Formula  Symmetry  Case  experiment  Theory  Remark  Result
fluorite-type Al$_2$Cu  -  biaxially strained by -3% in the (001) plane, cell otherwise fixed  -  r²SCAN+D4  -  density of states N(E) averaged over approximately E$_F$ ± 0.2 eV 0.260 states/eV per atom; ⟨v$_F$⟩ 11.73 10⁵ m/s; energy relative to the unstrained structure 23.86 meV/atom; mean in-plane stress σ$_∥$ (positive = tensile) -8.883 GPa
B1 hafnium nitride  -  -  volume = 11.53 Å³/atom (diffraction)  GGA-PBE  -  volume per atom 11.7 Å^3/atom
monoclinic InAl$_3$O$_6$  #8  (100) in-plane biaxial strain of -2.25%  -  GGA-PBEsol  -  lattice parameter a 12.51 Å; lattice parameter b 2.979 Å; unit-cell parameter c 5.695 Å; calculated density 4.664 g/cm^3; mean nearest-neighbor separation 1.808 Å; minimum first-shell coordination distance d$_{min}$ of Al 1.739 Å
GaIn3As3Sb  Pmm2  -  -  GGA-PBEsol  -  volume per atom 28.3 Å^3/atom
CrMoN2  P3m1  +1.5% shear strain between [11-20] and [0001]  -  GGA-PBE  doubtful  mean nearest-neighbor separation 2.073 Å; minimum first-shell coordination distance d$_{min}$ of N 2.030 Å; d$_{max}$ from N to its first coordination shell 2.226 Å
lacunar spinel Mo$_4$GaSe$_8$  -  (001) in-plane biaxial strain of -0.8%  -  GGA-PBE  doubtful: the smearing may have much effect on the result  net magnetic moment μ 0.08 μB/atom
tetragonal LiAg$_2$MnO$_3$  #136  -  -  r²SCAN  -  highest spin magnetic moment among all atomic sites 3.640 μB
tetragonal AuYO$_2$  #99  -  -  r²SCAN  doubtful: it includes the strain energy of another functional's geometry  formation energy per atom -1.66 eV/atom
trigonal Ga$_2$AlP$_2$As  #156  -  -  r²SCAN  -  volume per atom 21.2 Å^3/atom
rhombohedral NiPd  #166  -  -  GGA-PBEsol  -  net magnetic moment μ 0.53 μB/atom
trigonal Eu$_3$Au$_{14}$Bi  #156  -  -  PBE+U  -  net magnetic moment μ 1.17 μB/atom
monoclinic HfZrV$_2$S$_8$  #10  shear strain of +4.5% between the [010] and [100] directions  -  PBE+D3(BJ)  -  mean nearest-neighbor separation 2.404 Å; minimum first-shell coordination distance d$_{min}$ of V 2.377 Å; d$_{max}$ from V to its first coordination shell 2.403 Å
bcc cesium  -  (111) in-plane biaxial strain of -1.5%  unstrained Cs (Im-3m): volume = 110.45 Å³/atom (5 K, diffraction)  PBE+SOC  -  volume per atom 81.5 Å^3/atom
rock-salt TlBr  Fm-3m  -  TlBr (Pm-3m): bulk modulus = 22.3 GPa (single crystal, 298 K, from single-crystal elastic constants)  PBE+SOC  -  bulk modulus K 16 GPa
TiO2(B)  C2/m  -  TiO2 (anatase, I41/amd): smallest direct gap = 3.5 eV  r²SCAN  -  calculated minimum direct energy gap 3.536 eV
tetragonal TiVO$_4$  #119  [001] axis strained uniaxially by -0.5%  -  GGA-PBE  -  calculated energy gap 0.00 eV